## Ru$_{3}$Ir$_{2}$Cu$_{2}$ intermetallic (R$\bar{3}$m, #166)
MACE-MPA-0 (machine-learned potential) results
remark: without LO-TO splitting
ω$_{max}$(Γ): 213 cm^-1

## Ta4CoRh (F-43m)
GGA-PBEsol results
remark: not the ground state; doubtful; without LO-TO splitting
ω$_{max}$(Γ): 326 cm^-1

## NbWMo$_{2}$ intermetallic (Fm$\bar{3}$m, #225)
MACE-MPA-0 (machine-learned potential) results
remark: without LO-TO splitting
ω$_{max}$(Γ): 237 cm^-1

## Ti$_{2}$MoS$_{2}$Se$_{4}$ (P3m1, #156)
rVV10 results
remark: without LO-TO splitting
ω$_{max}$(Γ): 400 cm^-1

## cobalt nickel silicide (CoNi$_{7}$Si$_{2}$) (I4/mmm, #139)
MACE-MPA-0 (machine-learned potential) results
remark: not the ground state; without LO-TO splitting
ω$_{max}$(Γ): 372 cm^-1

## hafnium cobalt germanide (Hf$_{3}$Co$_{4}$Ge$_{4}$) (Immm, #71)
PET-OMat-S (machine-learned potential) results
remark: without LO-TO splitting
ω$_{max}$(Γ): 300 cm^-1

## HgGeO3 (R-3c)
MACE-MPA-0 (machine-learned potential) results
remark: without LO-TO splitting
ω$_{max}$(Γ): 605 cm^-1

## CS2 (Cmce), at 4 GPa
BEEF-vdW results
remark: without LO-TO splitting
ω$_{max}$(Γ): 1545 cm^-1
observed: CS2 (Cmce) at ambient pressure: highest zone-centre phonon = 1530 cm⁻¹ (ATR infrared)